With revTPSS, we obtain for sphalerite (ZnS) (remark: doubtful: it includes the strain energy of another functional's geometry) an E_f of -0.74 eV per atom. Experiment gives ZnS (F-43m) a formation enthalpy of -206 kJ/mol, or -1.07 eV/atom (298 K, thermochemical tables).

With r²SCAN, we obtain for In2NP (P-6m2) (remark: doubtful) a density of electronic states g(E) within roughly 0.2 eV on either side of the Fermi level of 0.111 states/eV per atom.

Calculations on MnFe2Pd3Ni6 (Pm) with MACE-MPA-0 (machine-learned potential) yield a shear modulus (VRH average) of 82.61 GPa and an E_VRH of 214.9 GPa.

With WC, we obtain for BiSbO4 (I41/a) (remark: doubtful: it includes the strain energy of another functional's geometry) an E_f of -1.24 eV per atom.

Calculations on Ti3NbN4 (R-3m) (under biaxial strain of +3% in the (0001) plane) with PBEsol yield an out-of-plane strain normal to (0001) of -2.431 %.

With PBE+D3(BJ), we obtain for RhP4 (Immm) a density of electronic states g(E) within roughly 0.2 eV on either side of the Fermi level of 0.325 states/eV per atom.

With PBEsol, we obtain for Ge2SiN4 (Pm) a lattice parameter a of 7.898 Å, a cell length b of 3.024 Å, a c of 7.908 Å, a ρ of 4.647 g/cm^3, an average nearest-neighbor distance of 1.784 Å and an angle β between the conventional lattice vectors a and c of 119.8 °.

With PBE, we obtain for Mg2Ag3In3 (P-6m2) (-1.2% biaxial strain in the (0001) plane) a density of electronic states g(E) within roughly 0.2 eV on either side of the Fermi level of 0.294 states/eV per atom, an energy difference ΔE with respect to the unstrained lattice of 1.650 meV per atom and a mean in-plane normal stress in the tension-positive convention of -0.911 GPa.